Calculated properties

Crystal & Symmetry & Case & Method & Volume [Å³ per atom] & experiment \\
\hline
BaCu4N2 & P-1 & - & r2SCAN & 14.7 & - \\
CaMnO(SeO$_{3}$) & P2$_{1}$2$_{1}$2$_{1}$, #19 & - & r2SCAN+U & 15.0 & - \\
La2CuMnPO2Te & P4/nmm & - & r2SCAN & 19.4 & - \\
Sn$_{2}$SiTe$_{6}$ & Cm, #8 & - & r2SCAN+rVV10 & 32.7 & - \\
VMo$_{2}$Cr & P4/nmm, #129 & nonmagnetic calculation & r2SCAN & 14.0 & - \\
PtIn2GeS5 & C2/m & - & r2SCAN+rVV10 & 20.9 & - \\
FePd2 & Cmcm & no spin & r2SCAN & 13.4 & - \\
Ba$_{3}$Mg$_{2}$In$_{3}$ & Cmcm, #63 & - & r2SCAN & 35.4 & - \\
GaNb$_{3}$N$_{6}$ & Cm, #8 & - & r2SCAN & 12.4 & - \\
La$_{3}$Ni$_{2}$B$_{2}$N$_{3}$ & I4/mmm, #139 & - & r2SCAN & 14.1 & volume = 14.30 Å³/atom (diffraction) \\
GeIr$_{2}$O$_{7}$ & P2/m, #10 & - & r2SCAN+rVV10 & 10.2 & - \\
AlSbSiO$_{6}$ & P2$_{1}$2$_{1}$2$_{1}$, #19 & - & r2SCAN+rVV10 & 10.1 & - \\
Mn$_{3}$TiN$_{3}$ & Pmmm, #47 & - & r2SCAN & 10.1 & - \\
bcc Fe & - & - & r2SCAN & 11.8 & volume = 11.76 Å³/atom (298 K, diffraction) \\
CaSn$_{2}$ & Cmcm, #63 & - & r2SCAN+rVV10 & 27.1 & - \\
SrMgGe & Pnma, #62 & - & r2SCAN & 25.8 & - \\